Formula & Symmetry & Case & Functional & Remark & Result & observed \\
\hline
tetragonal W2SiN & P4/mmm, No. 123 & - & PET-OMat-S (machine-learned potential) & - & lowest ω_opt(Γ) (< 0 if imaginary) -318.2 1/cm & - \\
monoclinic WGeSiO6 & P2, No. 3 & biaxially strained by -2% in the (001) plane & PET-MAD-S 1.6 (machine-learned potential) & - & strain energy per atom 5.745 meV atom⁻¹; mean in-plane stress (negative in compression) -2.968 GPa & - \\
rhombohedral MgGeSi2O6 & R3, No. 146 & - & DFT-LDA & - & computed energy gap 2.92 eV & - \\
GaIn2Se3 & - & sheet & GLLB-SC & - & computed lowest direct bandgap 2.986 eV & - \\
Mn2AlSb & P21 & +1.6% biaxial strain in the (100) plane & GGA-PBE & - & magnetic moment 1.07 μB per atom & - \\
rhombohedral SbFeSe3 & R3, No. 146 & -1.6% uniaxial deformation along [11-20] & GGA-PBEsol & - & highest spin magnetic moment among all atomic sites 2.639 Bohr magnetons; strain energy per atom 0.834 meV atom⁻¹; σ_uniaxial (tensile > 0) -0.732 GPa & - \\
cubic Mn & Fm-3m, No. 225 & - & SevenNet-0 (machine-learned potential) & - & shear modulus (VRH average) 44.70 GPa; modulus of elasticity (Hill average) 126.7 GPa; elastic constant C11 277.3 GPa; elastic constant C12 241.3 GPa; elastic constant C44 80.88 GPa; Poisson's ratio from the Hill-averaged bulk and shear moduli 0.417 & Mn (I-43m): shear modulus = 76.5 GPa; Mn (cubic): Poisson's ratio = 0.24; Mn (α, I-43m): Young's modulus = 198 GPa (298 K) \\
cubic NbAg3S4 & P-43m, No. 215 & - & GGA-PBEsol & - & ΔH_f -0.48 eV per atom & - \\
trigonal AlB3N2P2 & P3m1, No. 156 & - & TPSS & - & computed energy gap 0.92 eV & - \\
monoclinic Ta2ScYO8 & P2, No. 3 & biaxially strained by +0.8% in the (001) plane & GGA-PBE & doubtful & orientationally averaged effective hole mass (harmonic average) 2.749 m_0 & - \\
tetragonal ScPS4 & I-4, No. 82 & - & AM05 & - & atomic volume 23.8 Å^3/atom & - \\
trigonal Pb3SiS & P3m1, No. 156 & 2 GPa & GGA-PBEsol & - & computed energy gap 0.00 eV & - \\
rhombohedral Ag7NaO4 & R-3m, No. 166 & lattice fixed to that of CuAg7O4 & mBJ & - & computed lowest direct bandgap 0.625 eV & - \\
trigonal BiCuLuI & P3m1, No. 156 & - & HSE & - & computed energy gap 0.20 eV & - \\
orthorhombic TaPb2TiO6 & Pmm2, No. 25 & lattice fixed to that of AlPb2TaO6 & GGA-PBE & - & electronic density of states near the Fermi level (within about 0.2 eV) 0.284 states/eV per atom & - \\
orthorhombic TaSiCSn & Pmm2, No. 25 & - & GGA-PBEsol & doubtful: it includes the strain energy of another functional's geometry & ΔH_f 0.53 eV per atom & - \\
cubic MnTiSr2O6 & Fm-3m, No. 225 & biaxially strained by +1.2% in the (001) plane & DFT-LDA & doubtful & m_e* 0.50 m_0 & - \\
tetragonal Co5VTm2B2 & P4/mbm, No. 127 & - & GGA-PBE & - & a 8.868 Å; lattice constant c 3.062 Å & - \\
tetragonal Ga2LuYO6 & I-42m, No. 121 & - & GGA-PBE & - & a 5.400 Å; lattice constant c 7.625 Å; theoretical density 7.458 g/cc; mean nearest-neighbour distance 2.026 Å; distance from gallium to the closest atom in its first coordination shell 1.906 Å; longest Ga–neighbour distance in the first coordination sphere 1.998 Å & - \\
Ga4As3P & P-43m & on the lattice of In4As3P & GFN1-xTB (tight binding) & - & lowest ω_opt(Γ) (< 0 if imaginary) 75.16 1/cm & - \\
trigonal Se & P3_221, No. 154 & biaxially strained by -2% in the (0001) plane & PBE+D3(BJ) & - & computed lowest direct bandgap 0.288 eV & unstrained Se (P3221): smallest direct gap = 1.95 eV (at an unstated temperature) \\
Si2Bi2O & I4/mmm & - & GGA-PBE & - & ΔH_f -0.30 eV per atom & - \\
orthorhombic tridymite (SiO2) & C222_1, No. 20 & biaxially strained by +1% in the (100) plane & GGA-PBE & - & atomic volume 16.1 Å^3/atom & unstrained SiO2 (C2221): volume = 15.08 Å³/atom (diffraction) \\
orthorhombic Nb2TaHfSi4 & Pmmm, No. 47 & 10 GPa & GGA-PBE & - & longest Si–neighbour distance in the first coordination sphere 2.981 Å; ΔV/V_0 -5.645 % & - \\